Simulation summary

Calculations on stishovite (silica) (at 16 GPa) with PET-OMAD-S (machine-learned potential) yield an elastic constant C44 of 266.8 GPa, a ν_H of 0.239, a polycrystalline longitudinal elastic wave velocity v_l of 12.19 km/s, an isotropic aggregate V_S of 7.138 km/s and a Debye temperature derived from elastic moduli of 1205 K. Experimentally, SiO2 (P42/mnm) at ambient pressure has a Debye temperature of 1183 K (single crystal, from elastic constants, mean sound speed from measured single-crystal elastic constants). Experimentally, SiO2 (stishovite (rutile structure), P42/mnm) at ambient pressure has a C44 of 252 GPa (298 K). Experimentally, SiO2 (stishovite, P42/mnm) has a Poisson's ratio of 0.217 (298 K, isotropic aggregate average from single-crystal elastic constants). Experimentally, SiO2 (stishovite, P42/mnm) at ambient pressure has a longitudinal speed of sound of 11.9 km/s and a transverse speed of sound of 7.405 km/s (single crystal, 298 K, Hill average from single-crystal constants, Brillouin scattering).
With PET-OMat-S (machine-learned potential), we obtain for WNbGeSi3 (space group #99) an elastic constant C44 of 149.4 GPa, a ν_H of 0.209, a polycrystalline longitudinal elastic wave velocity v_l of 6.512 km/s, an isotropic aggregate V_S of 3.948 km/s and a Debye temperature derived from elastic moduli of 531.0 K.